Simulation summary

1. 14H-SiC (space group P3m1, #156), uniaxially strained by -1.6% along [11-20]: PET-MAD-S 1.6 (machine-learned potential) volume 10 Å³ per atom; vs measured: unstrained SiC (P3m1): volume 10.35 Å³/atom (diffraction)
2. Co1 H1 S2 (space group Cmcm, #63): PET-OMat-S (machine-learned potential) volume 14 Å³ per atom
3. ordered In<sub>0.25</sub>Al<sub>0.75</sub>Sb (space group Pmm2, #25): PET-OMAD-S (machine-learned potential) volume 30 Å³ per atom
4. Li1 Te2 Y1 (space group R-3m, #166): PET-OMat-S (machine-learned potential) volume 29 Å³ per atom
5. ordered In<sub>0.5</sub>Ga<sub>0.25</sub>Al<sub>0.25</sub>As (space group Pmm2, #25), ε<sub>biax</sub> = +2.4% in the (010) plane: PBEsol volume 26 Å³ per atom
6. Rb2O6IBr (space group R3m), +1% biaxial strain in the (10-10) plane: r2SCAN volume 19 Å³ per atom
7. Cr4 Cu1 S8 V1 (space group F-43m, #216), ε<sub>biax</sub> = -1.5% in the (001) plane: PBE (remark: not the ground state) volume 17 Å³ per atom
8. ordered Cd<sub>0.2</sub>Zn<sub>0.8</sub>O (space group Imm2, #44): PBEsol volume 13 Å³ per atom
9. Te1 Zn1 (space group P3m1, #156): SevenNet-l3i5 (machine-learned potential) volume 30 Å³ per atom; vs measured: Te1 Zn1 (F-43m): volume 28.22 Å³/atom (diffraction)
10. t-Se: r2SCAN+rVV10 (remark: doubtful: it relaxed to a cell whose proportions differ from the given one's by over 8%) volume 27 Å³ per atom; vs measured: volume 26.10 Å³/atom (diffraction)
11. ordered AlAs<sub>0.5</sub>Sb<sub>0.5</sub> (space group R3m, #160), uniaxially strained by +2% along [11-20]: LDA volume 26 Å³ per atom
12. LaLuTa2O8 (space group C2), -1% biaxial strain in the (001) plane: PET-OMat-S+D3(BJ) (machine-learned potential) volume 13 Å³ per atom
13. Ge1 Si1 W1 (space group Amm2, #38): AM05 volume 14 Å³ per atom
14. Ti3MoSi3Ge (space group Pmm2), +0.8% biaxial strain in the (100) plane: PBEsol volume 15 Å³ per atom
15. delafossite CuAlO<sub>2</sub> (space group R-3m, #166), ε<sub>biax</sub> = +1.6% in the (0001) plane: PET-OMat-S (machine-learned potential) volume 10 Å³ per atom; vs measured: unstrained CuAlO2 (R-3m): volume 10.04 Å³/atom (diffraction)
16. Al1 Co2 Cu1 O4 (space group C2/m, #12), ε<sub>biax</sub> = -1.5% in the (001) plane: PBEsol volume 10 Å³ per atom
17. wurtzite GaSb (space group P6<sub>3</sub>mc, #186), ε<sub>biax</sub> = -2% in the (10-10) plane: PBEsol volume 28 Å³ per atom
18. Au1 Bi2 Pd1 Sn6 (space group P2, #3): PBEsol volume 25 Å³ per atom
19. alpha-quartz SiO<sub>2</sub> (space group P3<sub>2</sub>21, #154), uniaxially strained by +1% along [1-100]: PBE volume 13 Å³ per atom; vs measured: unstrained SiO2 (P3221): volume 12.54 Å³/atom (diffraction)
20. Fe1 Mn1 Pt6 (space group P4/mmm, #123), ε<sub>biax</sub> = +0.8% in the (100) plane: PET-OMat-S (machine-learned potential) volume 15 Å³ per atom
21. hexagonal perovskite Ba<sub>3</sub>Ir<sub>2</sub>NiO<sub>9</sub>: PBE+U volume 14 Å³ per atom
22. Al1 Sc1 Se4 Zn1 (space group R3m, #160), at 4 gigapascals: PBEsol volume 22 Å³ per atom
23. Mn1 Ni2 Pt1 (space group Pmm2, #25), ε<sub>biax</sub> = -2% in the (001) plane: SevenNet-0 (machine-learned potential) volume 12 Å³ per atom
24. TaCu (space group Pm-3m): LAK volume 16 Å³ per atom